First-principles data

Crystal; Space group; Case; Theory; Remark; Result; measured
cubic ZnS; -; -; PET-MAD-S 1.6 (machine-learned potential); -; V/N 19.6 A^3/atom; volume = 19.78 Å³/atom (diffraction)
GaAl5P3As3; Pmm2, orthorhombic; -; DFT-r2SCAN; -; "harmonic average of the effective mass of holes over crystal directions 0.347 mₑ; Voigt–Reuss–Hill shear modulus 49.20 GPa; E_VRH 123.3 GPa; polycrystalline Poisson's ratio ν (Hill average) 0.253; empirical Vickers hardness estimate 7.428 GPa"; -
In2Al3P3Sb2; R3m, rhombohedral; -; PET-OMAD-S (machine-learned potential); -; formation energy per atom -0.22 eV atom⁻¹; -
Al6P2AsSb3; P3m1, trigonal; under biaxial strain of +1.5% in the (11-20) plane; HISS; -; V/N 25.4 A^3/atom; -
AuVO3; R-3, rhombohedral; -; OFR2; -; harmonic average of the effective mass of holes over crystal directions 1.655 mₑ; -
Co4ZrTaSi4; Cmmm, orthorhombic; -; DFT-HSE06; -; "longitudinal wave velocity of the polycrystalline aggregate 7.073 km/s; transverse acoustic velocity v_T in polycrystalline form 4.103 km/s; Debye temperature Θ_D from the average sound velocity 581.2 K"; -
V2Os; P-3m1, trigonal; -; PET-OMat-S (machine-learned potential); -; V/N 13.6 A^3/atom; -
NbNiGe; P4/nmm; -; DFT-PBEsol; -; formation energy per atom -0.52 eV atom⁻¹; -
SrRh2As2; I4/mmm; -; HSE12s; -; calculated band gap 0.00 eV; -
In4AsP2Te; Cmmm; -; DFT-HSE06; -; bulk elastic modulus 72 GPa; -
NiAs-type ScTe; P63/mmc; -1.5% uniaxial strain along [11-20]; PET-MAD-S 1.6 (machine-learned potential); without LO-TO splitting; top zone-centre optical mode 221 cm^-1; -
RbC2N2Br; C2/m, monoclinic; -; DFT-PBEsol; -; "lowest optical phonon frequency at Γ (imaginary shown as negative) -95.71 cm^-1; direction-averaged optical dielectric constant 2.266; directionally averaged long-wavelength refractive index 1.505"; -
V4C2SSe; P-6m2, hexagonal; fixed Ti4C2SSe cell; HSE03+SOC; -; calculated band gap 0.00 eV; -
GaTaO4; F-43m, cubic; -; RPA@r2SCAN; doubtful: it includes the strain energy of another functional's geometry; formation energy per atom -2.47 eV atom⁻¹; -
CaIrCu; Imma, orthorhombic; -; vdW-DF-cx; -; calculated band gap 0.00 eV; -
V2WTa2; R-3m, rhombohedral; -; DFT-PBEsol; -; "single-crystal elastic constant C33 298.4 GPa; single-crystal elastic constant C44 65.45 GPa; Drude ħω_p (rms average over x, y and z) 7.123 eV; intraband plasma frequency ω_p (E ∥ ab) 7.141 eV; free-carrier plasma energy in the c direction 7.086 eV; ⟨ρλ⟩ (orientational average) 4.947 10⁻¹⁶ Ω m²"; -
TaRh5; Cmmm; -; r2SCAN+SOC; -; average DOS within approximately ±0.2 eV of the Fermi level 0.749 states/eV per atom; -
NiSn; P63/mmc, hexagonal; fixed PtSn cell; DFT-HSE06; -; magnetization M 0.08 μB per atom; -
TaW2Mo; C2/m, monoclinic; -; DFT (LDA); doubtful: it includes the strain energy of another functional's geometry; formation energy per atom -0.07 eV atom⁻¹; -
NaIrS2; P-3m1, trigonal; -; DFT-r2SCAN; -; V/N 18.0 A^3/atom; -
MgYAl; P63/mmc, hexagonal; -; WC; -; average DOS within approximately ±0.2 eV of the Fermi level 0.756 states/eV per atom; -
CrMn2Ga; Fm-3m, cubic; -; PBEsol+SOC; doubtful: the result may owe much to the strain of another method's geometry; magnetization M 0.96 μB per atom; -
BaYCa2Pt; P4/mmm, tetragonal; -; PBEsol+SOC; -; calculated band gap 0.00 eV; -
Nb2Pd; Fmmm, orthorhombic; -; HSE12s; -; calculated band gap 0.00 eV; -